Q: What does r2SCAN give for Li5AuTa2Te8 (space group P-42m)?
A: The volume is 35.3 Å³/atom.

Q: What does r²SCAN+U give for VO (space group #187)?
A: The volume is 9.8 Å³/atom.
Experimentally, VO (Fm-3m) has a volume of 8.74 Å³/atom (diffraction).

Task: estimate the PBEsol result for TaSi2 (space group I4/mmm).
Answer: volume 14.4 Å³/atom
In the lab, TaSi2 (P6422) shows a volume of 14.47 Å³/atom (diffraction).

Q: What does r2SCAN give for VOs3BeB7 (space group P63mc)?
A: The volume is 9.0 Å³/atom.